Simulation summary

SnS (C2/m) / HSE06+D3 / computed least direct gap 1.33 eV / density 5.45 g/cm³ / energy above competing phases 14 meV/atom [lab value: SnS (herzenbergite, Pnma): density 5.16 g/cm³ (measured specific gravity); SnS (orthorhombic puckered-layer (Pmcn), Pnma): smallest direct gap 1.28 eV (300 K, polarized reflection/transmission)]